Simulation summary

r²SCAN predicts that Mg2ZnO3 (P4/mmm) has a mass density of 4.74 g cm⁻³, an E$_{hull}$ (compound itself excluded from the hull) of 31 meV/atom and a crystal binding energy relative to isolated atoms of 4.73 eV per atom.

mBJ gives potassium lithium silicide (K$_{27}$Li$_{5}$Si$_{32}$) (No. 1) a calculated difference between the lowest direct gap and the fundamental band gap in mBJ of 0.05 eV.

r²SCAN gives magnesium cobalt titanium oxide (Mg$_{4}$Co$_{2}$TiO$_{8}$) (No. 139) a mass density of 4.33 g cm⁻³, an E$_{hull}$ (compound itself excluded from the hull) of 63 meV/atom and a crystal binding energy relative to isolated atoms of 5.44 eV per atom.

DFT-LDA predicts that potassium niobium oxide (K$_{4}$Nb$_{9}$O$_{16}$) (No. 42) has a magnetic moment of 0.00 μB/atom.

r²SCAN+rVV10 predicts that nickel zinc gallium arsenide (Ni$_{5}$Zn$_{3}$GaAs) (No. 160) has a mass density of 8.99 g cm⁻³, an E$_{hull}$ (compound itself excluded from the hull) of 65 meV/atom, a crystal binding energy relative to isolated atoms of 3.80 eV per atom and a D(E$_{F}$) of 0.52 per eV per atom.

r²SCAN+rVV10 gives the (1 0 0) surface plane of indium bismuth telluride (In$_{3}$BiTe) (No. 11) a surface energy per unit area of 0.39 J/m^2.

r²SCAN gives the (2 0 $\bar{1}$) surface plane of strontium copper oxide (SrCu$_{2}$O$_{2}$) (No. 12) a surface energy per unit area of 0.56 J/m^2.

HSE predicts that LiAlSiTe$_{4}$ (No. 82) has a calculated smallest valence-to-conduction band separation at the same k-point of 2.68 eV and a calculated band-gap energy (incl. SOC) of 1.89 eV.

r²SCAN+rVV10 gives LiZnSnSbO6 (Pnn2) a mass density of 6.08 g cm⁻³, an E$_{hull}$ (compound itself excluded from the hull) of 14 meV/atom and a crystal binding energy relative to isolated atoms of 4.53 eV per atom.

r²SCAN gives bixbyite Al2O3 (Ia-3) an atomic volume of 8.8 Å³/atom. When Al2O3 (R-3c) is measured, the volume is 8.53 Å³/atom (diffraction).

GGA-PBEsol predicts that CaScHf$_{2}$ON$_{3}$ (No. 129) has an incompressibility of 203 GPa.

r²SCAN+rVV10 predicts that the (1 $\bar{1}$ 0) surface plane of CaYSi$_{2}$Te$_{6}$ (No. 2) has an ionization potential (IP) of 5.48 eV.

r²SCAN+rVV10 predicts that potassium magnesium hafnium fluoride (KMgHfF$_{7}$) (No. 63) has an atomic volume of 13.5 Å³/atom.

r²SCAN predicts that Zr5Al4 (P63/mcm) has an atomic volume of 19.9 Å³/atom.

r²SCAN+rVV10 predicts that In$_{3}$SbSe$_{3}$ (No. 6) has an incompressibility of 24 GPa.

r²SCAN+rVV10 gives ScSbS$_{3}$ (No. 148) a magnetic moment of 0.00 μB/atom.

r²SCAN gives the (11$\bar{2}$5) surface plane of scandium tungsten nitride (ScW$_{3}$N$_{6}$) (No. 193) a surface energy per unit area of 1.05 J/m^2.

r²SCAN gives intermetallic Y$_{9}$Rh$_{4}$Pd$_{23}$ (No. 123) a magnetic moment of 0.00 μB/atom.

r²SCAN predicts that lead zirconium titanium oxide (Pb$_{3}$Zr$_{2}$TiO$_{9}$) (No. 156) has a calculated VBM–CBM gap of 3.22 eV.

r²SCAN gives PtSO$_{4}$ (No. 49) a heat of formation of -0.96 eV per atom.

r²SCAN predicts that yttrium copper silicide (Y$_{3}$Cu$_{4}$Si$_{4}$) (No. 71) has a magnetic moment of 0.00 μB/atom.

HSE06+D3 predicts that ordered AlPSe$_{0.5}$S$_{3.5}$ (No. 81) has a calculated VBM–CBM gap of 2.93 eV.

the study of a defect (r²SCAN, against HSE06's band edges) predicts that an O vacancy in hafnium tin oxide (Hf$_{3}$SnO$_{8}$) (No. 13) has a mid-gap defect formation energy in the most favourable chemical-potential limit of 2.26 eV.

r²SCAN predicts that the (0001) surface plane of barium palladium oxide (Ba$_{9}$Pd$_{6}$O$_{2}$) (No. 146) has a surface energy per unit area of 0.49 J/m^2.

r²SCAN predicts that the (211) surface of Sr3LaTi4O12 (Im-3) has a surface energy per unit area of 1.50 J/m^2.

r²SCAN+rVV10 gives Ga2AlGe3As3O18 (P42nm) an incompressibility of 248 GPa.

r²SCAN predicts that Mg26SiTe27 (R3m) has a heat of formation of -0.99 eV per atom.

r²SCAN+rVV10 gives calcium zirconium nitride (CaZr$_{3}$N$_{4}$) (No. 221) a heat of formation of -1.89 eV per atom.

the study of doping limits (r²SCAN+rVV10, against HSE06's band edges) gives InAlSb2 (Pna21) a p-type doping limit relative to the valence band maximum of -0.70 eV and an n-type Fermi-level limit below E$_{C}$ of -0.14 eV.

HSE predicts that tetragonal Ho$_{2}$Ge$_{2}$O$_{7}$ (remark: 4f levels left out) has a calculated smallest valence-to-conduction band separation at the same k-point of 5.77 eV.

HSE06+D3 predicts that AgI (I4/mmm) has a calculated smallest valence-to-conduction band separation at the same k-point of 2.38 eV, a calculated band-gap energy (incl. SOC) of 1.43 eV, a mass density of 6.79 g cm⁻³ and an E$_{hull}$ (compound itself excluded from the hull) of 32 meV/atom. In the lab, AgI (cubic) shows a band gap of 2.8 eV. In the lab, AgI (wurtzite, P63mc) shows a band gap of 2.8 eV (300 K). In the lab, AgI (β) shows a density of 5.67 g/cm³ (β form or βγ mixture at ordinary temperature).

r²SCAN gives CaMgAl$_{2}$Si$_{2}$N$_{6}$ (No. 7) an incompressibility of 187 GPa.